First-principles data

Crystal & Symmetry & expt. & Functional & Remark & Result \\
\hline
orthorhombic Ba-Mg-Ag-Au compound BaMg$_{6}$Ag$_{2}$Au$_{2}$ & Amm2, No. 38 & - & r2SCAN+D4 & doubtful: it includes the strain energy of another functional's geometry & energy relative to the composition-weighted average of BaMg$_{6}$Ag$_{4}$ and BaMg$_{6}$Au$_{4}$ in their P$\bar{6}$m2 forms -12.07 meV per atom \\
chalcopyrite CdGeAs$_{2}$ & - & band gap 0.57 eV & SG4 & doubtful: the k-points may have missed a band edge, or a crossing of bands & theoretical maximum bandgap in the neighbourhood of the Fermi energy 0.249 eV; theoretical electronic gap between occupied and empty levels 0.249 eV \\